When the gas-phase reaction SiMe3(OEt) → SiMe3 + OEt is calculated with PBE0-D3(BJ) (remark: not checked against measurements), the BDE at 298 K is 459.3 kJ mol⁻¹ and the ΔS(298 K, 1 bar) for the reaction is 185 J/(mol K).
When the gas-phase reaction S(NEt2)2 → SH(NEt2) + EtN=CHMe is calculated with ωB97M-V//PBE0-D3(BJ) (remark: not checked against measurements; unsure, as CCSD(T) disagrees), the ΔH^‡(298 K), single step is 231.2 kJ mol⁻¹, the ΔG^‡ for one step at 298 K, 1 bar is 232 kJ mol⁻¹, the ΔG^‡ for one step at 500 K, 1 bar is 232 kJ mol⁻¹ and the ΔG^‡ for one step at 700 K, 1 bar is 232 kJ mol⁻¹.
When a N_O center in monoclinic hafnium oxide (threefold O site, charge -1, no free-carrier scattering, 1e20 defects/cm³, averaged over directions) is calculated with PBEsol (partly with r2SCAN force constants) + T-matrix and Boltzmann transport (remark: the same calculation in r2SCAN missed its lab check on dopants that give free carriers; the defect's scattering is probably a little low; the host's anharmonic force constants fit less well than usual), the κ_lat at 300 K with the defect modeled as a pure force-constant perturbation is 12.8 W/(m K).
When the gas-phase ion-pair formation e⁻ + Fe(C2H4)(CO)4 → Fe(CO)4⁻ + C2H4⁺ + e⁻ is calculated with B2GP-PLYP-D3(BJ)//ωB97X-D3(BJ) (remark: not checked against measurements; the double hybrid and the other functionals disagree; spin-contaminated), the Eth (thermochemical, 0 K) is 10.80 eV.
We ran PBE0-D3(BJ)/SMD//B3LYP-D4 on hydrolysis of the Si–N bond in the SiCN cluster model Si(OH)₃-N(CH₃)₂ by H2O in aqueous solution (3 further explicit waters, in pure water, associative path) (remark: this method missed its lab check; ωB97M-V's Si-N barriers are far below those from measured etch rates) and found that its activation free energy at 25 °C (largest rise from the reactants or any earlier minimum) is 51.9 kJ mol⁻¹ and its log10 of the Eyring rate constant per bond (s⁻¹) in pure water at 25 °C is 3.7.
We ran RPBE//rev-vdW-DF2 on BH₃* + F* -> BH₂* + HF* on W (110) and found that its ΔE‡ from the separately adsorbed reactants is 1.61 eV.
When polar orthorhombic (Pca21) Hf0.5Zr0.5O2 ((101) film at +3% biaxial strain, one quasi-random Hf16Zr16O64 cell) is calculated with DFT-LDA (remark: not checked against measurements), the cell parameter a is 5.208 Å, the b-axis lattice parameter is 5.147 Å and the cell length c is 5.030 Å.
We ran r2SCAN+rVV10 on a free-standing (001) film of 6 cation layers cut from polar orthorhombic (Pca21) ZrO2 (polar axis c, 1×2 cell, with 2 × (OH⁻ added on the positive face and H⁺ added on the negative face) per 53 Å² cell) (remark: not checked against measurements) and found that its specific surface energy (mean of both faces, relative to the crystal and free H2O at 0 K) is 1.33 J/m2, its relative energy (references: bulk monoclinic P21/c and free H₂O, 0 K) is 403.5 meV per cation and its energy of the uncleaved crystal above the bulk monoclinic phase (space group P21/c) is 34.8 meV per cation.
When an O atom (bonded to 1 Ga and 3 Zn; 3.50 Å from the defect) at an O vacancy (charge +2; the missing O was bonded to 1 Ga and 3 Zn; nearest metals Zn at 2.0 Å, Zn at 2.3 Å, Zn at 2.5 Å, Ga at 3.2 Å and Ga at 3.2 Å) in amorphous Ga-Zn oxide (Ga:Zn = 1:1) is calculated with HSE06 on r2SCAN geometries (remark: such values missed their lab check; a learned potential made the glass; includes a lasting rearrangement of the glass; the sign means little, as η is near 1), the ¹⁷O quadrupolar coupling constant C_Q is 1.23 MHz.
We ran r2SCAN on HSE06 geometries on a Cu_Hf center in HfZrO₄ (HZO) in No. 7 (polar orthorhombic phase, Hf and Zr in alternate (001) planes, charge +1, spin 2, about C1 symmetry, nucleus: O with 2 Zr at 2.11 to 2.23 Å, 1 Hf at 2.21 Å and 1 Cu at 2.22 Å, 2.22 Å from the atom with the most spin) (remark: this charge is never the stable one; a lower, rearranged state exists) and found that its eQV_zz/h at the ¹⁷O nucleus is -1.82 MHz and its N↑ − N↓ in the atom's Voronoi cell is 0.104 electrons.
We ran vdW-DF2 on AsH₃ on clean Ir(111) (coverage 0.98 per nm², intact) (remark: at best metastable, as a reacted form is lower in r2SCAN+rVV10) and found that its shortest bond from adsorbate As to surface Ir is 2.47 Å.
We ran harmonic transition-state theory on RPBE//rev-vdW-DF2 on CHC(CF₃)O* + O* -> CC(CF₃)O* + OH* on Rh (211) and found that its base-10 logarithm of the per-site forward rate constant in s⁻¹ at 200 °C and unit coverages is 3.3, its base-10 logarithm of the per-site forward rate constant in s⁻¹ at 300 °C and unit coverages is 5.0, its base-10 logarithm of the per-site forward rate constant in s⁻¹ at 400 °C and unit coverages is 6.1 and its log10 kb (s⁻¹ per site, unit coverages) at 300 °C is 0.3.
We ran HSE06 hybrid DFT on amorphous gallium zinc oxide (Ga:Zn = 2:1 in atomic ratio) with interstitial fluorine (at a site where it rests at charge -1 as a fluoride ion, with F bonded to Zn at 1.97 Å, Zn at 2.01 Å, Fermi level at the conduction band minimum, against ½F2) (remark: a learned potential made the glass; not checked against measurements; one site in one model) and found that its defect formation energy, q = -1 is -3.85 eV.
When an O atom (bonded to 2 In, 1 Ga and 1 Zn; 3.59 Å from the defect) at an O vacancy (charge +2; the missing O was bonded to 1 In, 1 Ga and 2 Zn; nearest metals Zn at 2.0 Å, Zn at 2.3 Å, In at 2.6 Å, Ga at 2.6 Å and In at 3.3 Å) in amorphous InGaZnO_x (In/Ga/Zn molar ratio 3/1/2) is calculated with LAK on r2SCAN geometries (remark: such values missed their lab check; a learned potential made the glass), the ¹⁷O quadrupolar coupling constant C_Q is 1.49 MHz.
When IrY₃ in No. 62 (axes c < a < b) is calculated with r2SCAN meta-GGA, the unit-cell edge length a is 7.243 Å, the unit-cell parameter b is 9.311 Å and the cell length c is 6.447 Å. When IrY3 (Pnma) is measured, a = 7.247, b = 9.276, c = 6.404 Å (cementite Fe3C-type orthorhombic, Pnma setting, powder XRD, on the paper's own axes).
We ran r2SCAN-D4//ωB97X-D3(BJ) on the gas-phase dissociative ionization e⁻ + Mg(NH2)(NEt2) → Mg(NH2) + NEt2⁺ (rearranged) + 2 e⁻ (remark: not checked against measurements) and found that its Eth (thermochemical, 0 K) is 8.03 eV.
When the gas-phase dissociative electron attachment e⁻ + ZnEt(vinyl) → Zn(vinyl) + C2H5⁻ is calculated with PBE0-D3(BJ)//ωB97X-D3(BJ) (remark: not checked against measurements), the Eth (thermochemical, 0 K) is 3.16 eV.
We ran optB88-vdW//rev-vdW-DF2 on SiH₃SiH₂ dissociation into SiH₃ and SiH₂ on the Si-terminated (011) surface of PtSi (lattice axes b < a < c) (remark: not checked against measurements) and found that its reaction energy at infinite separation of the adsorbed species is -0.37 eV.
We ran HSE06 on r2SCAN geometries on an O atom (bonded to 1 In, 1 Ga and 1 Zn; 2.98 Å from the defect) at an O vacancy (charge 0; the missing O was bonded to 2 In and 1 Zn; nearest metals Zn at 1.7 Å, In at 1.8 Å, In at 2.2 Å, Zn at 2.7 Å and Zn at 3.1 Å) in amorphous-phase InGaZnO₄ (remark: such values missed their lab check; a learned potential made the glass) and found that its ¹⁷O quadrupolar coupling constant C_Q is 5.75 MHz.
We ran r2SCAN+rVV10 on the 4-formula-unit SrTiO₃ perovskite supercell with 1 Hf substituted for Ti ((001) film clamped to the lattice of LaNiO3, space group P4, pseudocubic axes a ≤ b) (remark: this method missed its lab check; for one orientation of the dopants; the cell is polar, so this may be a frozen ferroelectric's response; r2SCAN+rVV10 missed a lab check of how strain shifts anatase's soft mode; omits the quantum motion that keeps real SrTiO3 non-polar) and found that its soft-mode frequency ωs in the a direction is 200 cm⁻¹, its frequency of the b-polarised soft phonon is 200 cm⁻¹, its wavenumber of the soft transverse optical phonon polarised along c is 130 cm⁻¹, its proportion of the ionic dielectric response along a arising from the soft phonon is 0.59, its soft-mode fraction of the ionic dielectric tensor component ε_ion,bb is 0.59 and its relative weight of the soft mode in the phonon part of the permittivity (E ∥ c) is 0.16.
We ran ωB97M-V/SMD//B3LYP-D4 on the aqueous cleavage of the Si-C bond of Si(OH)3-CH2SiH3 (a cluster model of SiC or SiCO) by HF with H3O⁺ (3 further explicit waters, etchant at 1 mol/L, its parts already together, dissociative path) (remark: this method missed its lab check; the change with temperature is unreliable) and found that its activation free energy at 80 °C (largest rise from the reactants or any earlier minimum) is 160.6 kJ mol⁻¹ and its log10 of the per-bond transition state theory rate in s⁻¹ at 80 °C with 1 M preformed etchant complex is -10.9.
When a peroxo species hosting self-trapped holes (charge state +2) in amorphous In-Ga-Zn-O (cation composition 2:1:3) (on atoms within a few Å of an O site at the top of the valence band, originally bonded to Zn at 1.93 Å, In at 2.04 Å, In at 2.07 Å, Fermi level at the conduction band minimum, against the perfect film) is calculated with HSE06 hybrid DFT (remark: a learned potential made the glass; not checked against measurements, and a related check on crystals missed; one site in one model), the defect formation energy, q = +2 is 2.94 eV.
When the reaction NiCp(NO)(g) + AlH(CH3)2(g) → NiAl(s) + CpH(g) + HCN(g) + CO(g) + 5/2 H2(g) is calculated with ωB97M-V with measured sublimation enthalpies and rev-vdW-DF2's formation energy of the solid (remark: this method missed its lab check), the reaction enthalpy at 298 K is -2.38 eV.
We ran r2SCAN meta-GGA on missing O atom with H added, near the boundary of amorphous Al₂O₃ on amorphous In₃GaZn₂O₈ (0.4 Å into the amorphous Al2O3 from interface 2) (remark: one site in one model; a metastable level in HSE06; the passivant doesn't stay bonded at the defect; includes a wider rearrangement of the stack; the same calculation in HSE06 missed its lab check) and found that its (+2/+1) charge transition level above the VBM of amorphous In₃GaZn₂O₈ is 0.50 eV.